Simulation summary

compound & space group & system & measured & method & remark & result \\
\hline
orthorhombic CuAuSn$_{8}$ & C222 & - & - & r2SCAN & - & mean atomic volume 24.7 Å^3/atom \\
rhombohedral GeHf$_{2}$N$_{4}$ & R3m & - & - & rev-vdW-DF2 & - & directionally averaged hole effective mass (harmonic mean) 0.870 m_e \\
rhombohedral V$_{13}$Fe$_{8}$Al$_{9}$ & R3m & - & - & PBE & - & enthalpy of formation -0.25 eV atom⁻¹ \\
tetragonal Mg$_{7}$MnAs$_{4}$ & P-42m & - & - & MACE-MPA-0 (machine-learned potential) & - & enthalpy of formation -0.22 eV atom⁻¹ \\
Al4TeSe2S & - & sheet, +1.5% biaxial strain in its plane & - & LDA & - & calculated band gap 1.65 eV \\
Ge2SiN4 & Pm & - & - & PBEsol & doubtful & directionally averaged hole effective mass (harmonic mean) 5.491 m_e \\
In2GaP3 & P3m1 & - & - & PBEsol+D3(BJ) & doubtful: it includes the strain energy of another functional's geometry & enthalpy of formation -0.18 eV atom⁻¹ \\
10H-silicon carbide & P3m1 & - & SiC (phase not stated): electron mass = 0.6 m_e & r2SCAN & - & electron effective mass 0.47 m_e \\
B20 cobalt monosilicide & P2$_{1}$3 & under biaxial strain of -4.5% in the (001) plane, other dimensions fixed & - & PET-OMat-S+D3(BJ) (machine-learned potential) & - & E$_{strained}$ − E$_{unstrained}$ 84.79 meV atom⁻¹; avg. in-plane stress (+ = tension) -32.54 GPa \\
rhombohedral BaGeF$_{2}$I$_{2}$ & R-3m & same cell size and shape as PbGeF$_{2}$I$_{2}$ & - & rev-vdW-DF2 & - & ⟨d$_{NN}$⟩ 2.813 Å; mean bond length between the Ba site and its 6 nearest neighbours 3.298 Å \\
fcc copper & - & - & a = 3.61 Å (fcc, 298 K), density = 8890 kg/m³ (fcc) & PBEsol & - & unit cell dimension a 3.558 Å; density 9.373 g/cm3; ⟨d$_{NN}$⟩ 2.516 Å; distance from copper to the closest atom in its first coordination shell 2.516 Å; longest Cu bond length in the first coordination shell 2.516 Å \\
α-gallium oxide & R-3c & biaxial ε$_{∥}$ = -0.8%, (0001) plane & unstrained Ga2O3 (C2/m): volume = 10.44 Å³/atom (273 K, diffraction) & GFN1-xTB (tight binding) & - & mean atomic volume 10.3 Å^3/atom \\
Cd2Hg3SeTe4 & Imm2 & - & - & PET-MAD-S 1.6 (machine-learned potential) & - & mean atomic volume 34.2 Å^3/atom \\
monoclinic Cd$_{2}$CoGeO$_{5}$ & P2$_{1}$ & - & - & PBE+U & - & largest single-site spin moment (m$_{max}$) 2.720 Bohr magnetons \\
rhombohedral Hf$_{2}$Zr$_{2}$N$_{3}$ & R3m & biaxial ε$_{∥}$ = -2.25%, (10-10) plane & - & PET-OMAD-S (machine-learned potential) & - & E$_{strained}$ − E$_{unstrained}$ 16.56 meV atom⁻¹; avg. in-plane stress (+ = tension) -9.390 GPa \\
orthorhombic In$_{3}$PAs$_{2}$ & Pmm2 & biaxial ε$_{∥}$ = +1%, (001) plane & - & GFN1-xTB (tight binding) & - & E$_{strained}$ − E$_{unstrained}$ 0.877 meV atom⁻¹; avg. in-plane stress (+ = tension) 0.519 GPa \\
GaAlAsSb & P3m1 & on the lattice of GaAlPSb & - & HSE06@PBE & - & calculated band gap 0.96 eV \\
tetragonal GeSi$_{4}$C$_{5}$ & I-4m2 & biaxial ε$_{∥}$ = +1.6%, (001) plane & - & LDA & - & mean atomic volume 10.8 Å^3/atom \\
trigonal Zn$_{2}$STe & P3m1 & - & - & GW (G0W0@PBE) & - & calculated minimum direct energy gap 1.117 eV \\
wurtzite mercury telluride & - & from an initial WZ structure & HgTe (F-43m): volume = 34.01 Å³/atom (diffraction) & PBE+D3 & - & mean atomic volume 35.4 Å^3/atom \\
Mg4SSe3 & R3m & - & - & LDA+U & - & mean atomic volume 24.4 Å^3/atom \\
Li9Gd4Nd7Pd4 & Cmmm & - & - & PBE+U & - & unit cell dimension a 14.90 Å; lattice constant b 22.18 Å; unit-cell edge length c 3.765 Å \\
Pb3ZrPtS7 & I4mm & - & - & PBE & - & average DOS within approximately ±0.4 eV of the Fermi level 0.300 states/eV per atom \\
CuAlCl4 & P2/m & - & CuAlCl4 (P-42c): optical gap = 4.39 eV (powder, diffuse reflectance) & LDA & - & calculated minimum direct energy gap 1.754 eV \\
trigonal Co$_{3}$Ni$_{4}$Cu & P3m1 & biaxial ε$_{∥}$ = -1%, (10-10) plane & - & PBEsol & - & net magnetic moment μ 0.93 Bohr magnetons per atom \\
tetragonal Al$_{4}$P$_{3}$As & P-4m2 & - & - & AM05 & - & mean atomic volume 21.3 Å^3/atom \\
trigonal SiSn & P-3m1 & - & - & LDA & - & lowest zone-center optical phonon frequency (negative if imaginary) 47.08 cm^-1 \\
inverse spinel iron(II,III) oxide & - & same cell size and shape as Ga$_{3}$O$_{4}$ & unstrained Fe3O4 (Fd-3m): ordered moment = 3.6 μB (single crystal, for Fe, 298 K, B (octahedral) site, possibly 1.2% Ti, room temperature uncertain) & r2SCAN & - & average DOS within approximately ±0.4 eV of the Fermi level 0.440 states/eV per atom; spin polarization near the Fermi level -99.86 %; largest single-site spin moment (m$_{max}$) 3.847 Bohr magnetons \\
monoclinic HfSi$_{5}$N$_{8}$ & Pm & - & - & HSE06@PBE & - & calculated band gap 4.36 eV \\
cubic SnSi$_{2}$ & Fm-3m & - & - & MACE-MPA-0 (machine-learned potential) & - & structural energy difference relative to the C2/m form 638.2 meV atom⁻¹ \\
Cd3SSeTe & Imm2 & +1% biaxial strain in the (001) plane & - & Stillinger-Weber (force field) & - & E$_{strained}$ − E$_{unstrained}$ 1.404 meV atom⁻¹; avg. in-plane stress (+ = tension) 0.777 GPa \\
cubic Ta$_{5}$W$_{3}$ & Im-3m & - & - & PET-OMat-S (machine-learned potential) & without LO-TO splitting & maximum zone-center phonon frequency (no LO-TO splitting) 188 cm^-1 \\